Simulation summary

rVV10 gives TiHfGe [P-62m] a DOS near EF (about ±0.4 eV) of 0.634 states/eV per atom. r²SCAN predicts that Zr2TiGa2 [C2/m] has a lattice parameter along the a axis of 6.965 Å, a lattice parameter b of 8.390 Å and a c of 3.932 Å. GGA-PBEsol gives Y2Sb4O8BrCl [I4/mmm] a static dielectric constant of 36.2. HISS predicts that the (10-11) surface of WN2 [P6422] (7.9 Å film) has a VBM depth below vacuum of 6.43 eV. PBEsol+D3 gives a neutral gallium vacancy (VGa) in rhombohedral lanthanum gallate (supercell size: 30 atoms) a net spin magnetization integrated over the cell of 3 μ_B and a largest on-site spin moment of 0.402 μ_B. PET-OMat-S (machine-learned potential) predicts that Nb2Ta2As3P5 [P1] has a bulk modulus B0 of 129 GPa. HSE predicts that neutral tin on the germanium site (SnGe) (next to 6 Se) in Sn3Ge3Se5Te [P1] (supercell size: 36 atoms) has a calculated largest gap near EF of 0.420 eV and a calculated highest occupied to lowest unoccupied eigenvalue gap of 0.420 eV. SCAN+rVV10 gives Ba3Si2GeO9 [R-3m] a calculated band gap of 4.33 eV. r²SCAN predicts that Ga2AlMn6B6 [C2/m] (remark: doubtful: it includes the strain energy of another functional's geometry) has an E_form of -0.22 eV/atom. r2SCAN+SOC gives the (0001) surface of IrRh3Cu3 [P63/m] (8.6 Å film) a work function of 5.08 eV. When ZnCu2GeS2Se2 (alloy, I-4) is measured, the band gap is 1.69 eV (film, external quantum efficiency edge). WC predicts that a (110)-oriented ZnCu2GeS2Se2 surface [Pmn21] (10.0 Å thick layer) has a calculated band gap of 1.07 eV. WC predicts that an indium atom occupying a gold lattice site (InAu) (next to 10 Au and 2 Ni) in Au7Ni [Fm-3m] (1 of 28 replaced) has a DOS near EF (about ±0.4 eV) of 0.453 states/eV per atom. GGA-PBEsol gives a neutral K vacancy in CsK2ScP2O8 [P-3m1] (28-atom cell) a net spin magnetization integrated over the cell of 1 μ_B and a largest on-site spin moment of 0.118 μ_B. DFT-LDA predicts that a neutral germanium vacancy (VGe) (next to 2 Ge and 2 Sn) in SnGe3 [I-42d] (Ge-rich limit, 32-atom supercell) (remark: doubtful: it includes the strain energy of another functional's geometry) has an E_form of 2.34 eV. GGA-PBEsol gives a (11-20)-oriented film of CrFrSe2 (≈8-Å-thick layer, indices in the ordered crystal's lattice basis) a magnetic moment per atom of 0.75 μ_B/atom. r²SCAN gives the (10-10) surface of Y6MnAs2 [P-62m] (20.2 Å film) a magnetic moment per atom of 0.07 μ_B/atom. HSE predicts that a (100)-oriented HgLi2SiSe4 surface [I-42m] (5.7 Å thick layer) has an E_surf of 0.46 J/m². r²SCAN gives SbAsN2O2 [P1] a G_Hill of 16.99 GPa, a Hill Young's modulus EH of 43.34 GPa, an enthalpy of mixing ΔH_mix from the Cc end members SbNO and AsNO of -9.860 meV/atom, a Poisson's ratio from the Hill-averaged bulk and shear moduli of 0.276, a longitudinal sound speed in the polycrystalline material of 3.658 km/s and a transverse acoustic velocity vT in polycrystalline form of 2.036 km/s. r²SCAN predicts that a (110)-oriented SnInCu surface [F-43m] (17.8 Å thick layer) has a work function of 4.36 eV. rMS-RPBEl gives Au2Mg2Ca [P4/mmm] a DOS near EF (about ±0.4 eV) of 0.440 states/eV per atom. HSE predicts that the (311) surface of fluorite-type PtAl2 [Fm-3m] (14.2 Å film) has a DOS near EF (about ±0.2 eV) of 0.365 states/eV per atom. SevenNet-0 (machine-learned potential) predicts that NiCo5Mn6 [Immm] (remark: without LO-TO splitting) has a maximum zone-center phonon frequency (no LO-TO splitting) of 233 cm-1. HSE predicts that a (110)-oriented Pb3SSeTe surface [C2/m] (12.4 Å thick layer) has an average nearest-neighbor distance of 2.894 Å, a distance between the top and bottom atomic planes of the slab of 11.46 Å and a shortest interatomic contact of 2.694 Å. AK13 gives neutral interstitial fluorine (F_i) in Zn3HgCd3S7 [R3m] (supercell size: 42 atoms) a calculated largest gap near EF of 2.141 eV and a calculated highest occupied to lowest unoccupied eigenvalue gap of 0.000 eV.